Computed values

Crystal; Space group; Case; measured; Functional; Remark; Result
Al1 Ga2 In1 P4; No. 8; -; -; PET-OMAD-S (machine-learned potential); -; formation enthalpy -0.37 eV/atom
C5 Pb1 Si5 Sn1; No. 6; -; -; GGA-PBEsol; -; formation enthalpy 0.21 eV/atom
Hf2 N6 Ti3 V1; No. 8; -; -; PET-OMAD-S (machine-learned potential); -; lowest ω_opt(Γ) (< 0 if imaginary) 123.4 cm⁻¹
Ge2SSe; Pm; +2% biaxial strain in the (001) plane; unstrained Ge2SSe (alloy, Pnma): band gap 1.38 eV (polarised absorption and photoreflectance); r²SCAN; -; calculated electronic band gap 1.39 eV
LiInS₂ (lithium thioindate); No. 156; -; LiInS2 (Pna21): highest zone-centre phonon 400.4 cm⁻¹ (single crystal, polarized infrared reflectivity fit); GGA-PBE; without LO-TO splitting; ω_max(Γ) 399 cm⁻¹
BaPbZr2O6; Cm; -0.75% biaxial strain in the (100) plane; -; HSE06@PBE; -; calculated minimum direct band gap 5.238 eV
RuNiSi2; P21; -; -; vdW-DF-cx; -; formation enthalpy -0.62 eV/atom
Ga1 In3 O6; No. 146; -; -; vdW-DF-cx; -; formation enthalpy -1.74 eV/atom
Cd1 S2 Zn1; No. 156; uniaxial strain ∥ [0001]: -3.6%, transverse dimensions constant; -; GGA-PBEsol; -; "strain energy 12.24 meV/atom; uniaxial stress (+ tensile, − compressive) -4.747 GPa"
Pb4 S1 Se3; No. 25; -; -; vdW-DF2; doubtful; m_h* (harmonic average over directions) 0.239 mₑ
B2 PdMn; -; -; -; RPBE; -; net magnetization 0.00 μB/atom
8H-zinc sulfide; No. 186; (0001) plane strained biaxially by -0.8%; -; Stillinger-Weber (force field); -; "strain energy 0.867 meV/atom; average in-plane stress (tensile positive) -0.934 GPa"
B1 Ga1 N2; No. 156; ε_biax = +1.6% in the (0001) plane, all other strains zero; -; GGA-PBEsol; -; "strain energy 7.213 meV/atom; average in-plane stress (tensile positive) 8.442 GPa"
B2 cobalt aluminide; -; -; -; GGA-PBEsol; -; cell volume per atom 11.2 Å³/atom
Mo2 S8 Ti1 V1; No. 187; -; -; PBE+D3(BJ); -; net magnetization 0.07 μB/atom
R8 germanium; No. 148; (0001) plane strained biaxially by +2.4%; -; LDA; doubtful: the average over energy may be far from the value at the Fermi level itself, and can even change the other way; density of states within about 0.2 eV of the Fermi energy 0.161 states/eV per atom